Calculated properties

Ga₃Sn (010) (Cm, monoclinic) (10.5 Å thin film) was studied in DFT-PBE, where its work function φ equals 4.00 eV.
orthorhombic platinum monosilicide (100) (8.4 Å thin film) was studied in optB88-vdW, where its work function φ equals 5.15 eV. As measured, PtSi (Pnma) has a work function of 4.97 eV.
Within DFT-PBE, a sheet of NbMoSe₄ is found to have a work function φ of 5.48 eV.
Within DFT (r2SCAN), RuRhCoAl₃ (010) (Amm2, orthorhombic) (4.1 Å thin film) is found to have a work function φ of 4.79 eV.
Within rev-vdW-DF2, a sheet of Ge₂BiSb₃Te₈ (Pm, monoclinic) (2L) (remark: doubtful) is found to have a work function φ of 5.35 eV.
4H hexagonal metallic silver (10-10) (9.9 Å thin film) was studied in DFT-PBEsol, where its work function φ equals 4.49 eV. In the lab, Ag (phase not stated) shows a work function of 4.26 eV (relatively uncertain, photoemission).
ScAuGe (110) (F-43m, cubic) (6.7 Å thin film) was studied in DFT-PBE, where its work function φ equals 4.36 eV.
Within DFT-PBE, CrB-type nickel monoboride (001) (7.5 Å thin film) is found to have a work function φ of 5.13 eV.
A (110) film of tantalum monoboride (thickness t ≈ 11 Å) was studied in DFT (LDA), where its work function φ equals 4.57 eV.
The (010) surface of VW2CN2 (Amm2) (5.7 Å film) was studied in r2SCAN+rVV10, where its work function φ equals 4.58 eV.
A sheet of VPtSSe3 (Pm) (1 layer) was studied in DFT (LDA) (remark: doubtful), where its work function φ equals 4.87 eV.
Within DFT (r2SCAN), marcasite-type nickel diantimonide (010) (6.4 Å thin film) is found to have a work function φ of 4.50 eV.
Within DFT (LDA), WGeSi (100) (Cmcm, orthorhombic) (6.9 Å thin film) is found to have a work function φ of 4.60 eV.
Within DFT-PBE, the (001) surface of beta-tin Si (I41/amd) (22.4 Å film) is found to have a work function φ of 4.38 eV. When Si (Fd-3m) is measured, the work function is 4.8 eV (single crystal, (001) face, clean 2x1 reconstructed surface, doping below 1e18 cm-3, photoemission yield spectroscopy).
Within DFT-PBEsol, a (001) film of Sr2CuO4 (about 12 Å thick (on the ordered crystal's own axes), with Ba for the outermost Sr) is found to have a work function φ of 3.22 eV.
HfZr₂CN₂ (10-10) (P-3m1, trigonal) (8.4 Å thin film) was studied in DFT-PBE, where its work function φ equals 3.58 eV.
A sheet of NbSnS₂Se₂ (Cm, monoclinic) (2L) was studied in DFT (LDA), where its work function φ equals 5.78 eV.
Within DFT-PBE, face-centered cubic platinum (111) (6.9 Å thin film) is found to have a work function φ of 5.80 eV. Experimentally, the (111) surface of Pt (Fm-3m) has a work function of 5.7 eV (fcc, (111) face).
Fe₂PtNi (110) (Pmmm, orthorhombic) (6.4 Å thin film) was studied in DFT-PBEsol, where its work function φ equals 5.11 eV.
delta-titanium(III) nitride (001) (8.5 Å thin film) was studied in revPBE, where its work function φ equals 2.62 eV. Experimentally, TiN (Fm-3m) has a work function of 4.6 eV.
Within vdW-DF-C09, WTiO₄ (010) (Cmmm, orthorhombic) (10.4 Å thin film) is found to have a work function φ of 4.58 eV.
Within DFT-PBE, TiCrP (10-10) (P-62m, hexagonal) (11.1 Å thin film) (remark: doubtful) is found to have a work function φ of 4.02 eV.
Within DFT-PBEsol, tetratantalum hafnium pentacarbide (100) (C2/m, monoclinic) (9.1 Å thin film) is found to have a work function φ of 4.46 eV.
Within DFT-PBE, TiCo₆Ge₆ (10-11) (P6/mmm, hexagonal) (11.4 Å thin film) is found to have a work function φ of 4.81 eV.